When Al12La5 in Immm, orthorhombic is calculated with r2SCAN meta-GGA, the V/N is 24 Å^3/atom. We ran r2SCAN meta-GGA on Ta2ZrGe3 in P21/c, monoclinic and found that its V/N is 18 Å^3/atom. When MgTi2O5 in C2/m (no spin) is calculated with r2SCAN+U, the V/N is 11 Å^3/atom. Experiment gives MgTi2O5 (Cmcm) a volume of 11.37 Å³/atom (diffraction). We ran r2SCAN meta-GGA on Y2Ge2VN5 in P-421m, tetragonal (nonmagnetic calculation) and found that its V/N is 15 Å^3/atom. When Ru2O5 in C2/c, monoclinic is calculated with r2SCAN+U, the V/N is 11 Å^3/atom. We ran r2SCAN+U on VOF in Pnma, orthorhombic and found that its V/N is 10 Å^3/atom. When MoAg2K8S8 in C2, monoclinic is calculated with r2SCAN meta-GGA, the V/N is 32 Å^3/atom. When Ti6CuGa in I4/mmm is calculated with r2SCAN meta-GGA, the V/N is 16 Å^3/atom. We ran r2SCAN+U on AlRuVO5 in Cc and found that its V/N is 10 Å^3/atom. We ran r2SCAN meta-GGA on Mn4Ni7Zn in P4mm and found that its V/N is 12 Å^3/atom. When GeTeS in P21/c, monoclinic is calculated with r2SCAN+rVV10, the V/N is 29 Å^3/atom. When Ir2O3 in P-1, triclinic is calculated with r2SCAN meta-GGA, the V/N is 11 Å^3/atom. We ran r2SCAN meta-GGA on TcLi2Cl6 in P-31m, trigonal and found that its V/N is 21 Å^3/atom. We ran r2SCAN+rVV10 on Sc4As3 in I4/mmm, tetragonal and found that its V/N is 20 Å^3/atom. We ran r2SCAN+rVV10 on ZnGaSi2P4 in C2 and found that its V/N is 19 Å^3/atom. We ran r2SCAN+rVV10 on InCu5O4 in P21/c, monoclinic and found that its V/N is 13 Å^3/atom. When Sn3MgTe4 in Pm-3m, cubic is calculated with r2SCAN+rVV10, the V/N is 30 Å^3/atom. When GaSiSb in P3 is calculated with r2SCAN+rVV10, the V/N is 26 Å^3/atom. When KClF4 in I4/mcm, tetragonal is calculated with r2SCAN meta-GGA, the V/N is 17 Å^3/atom. We ran r2SCAN+U on Cd4CuO5 in I4/m, tetragonal and found that its V/N is 12 Å^3/atom. When GaCrGeS5 in Cmc21 is calculated with r2SCAN+rVV10, the V/N is 23 Å^3/atom. When ScNaK2O3 in Cmme, orthorhombic is calculated with r2SCAN meta-GGA, the V/N is 18 Å^3/atom. We ran r2SCAN+U on NaMnF3 in Pnma and found that its V/N is 13 Å^3/atom. In experiments on it, the volume is 12.76 Å³/atom (diffraction). We ran r2SCAN meta-GGA on Ge2WO5 in P-1, triclinic and found that its V/N is 12 Å^3/atom.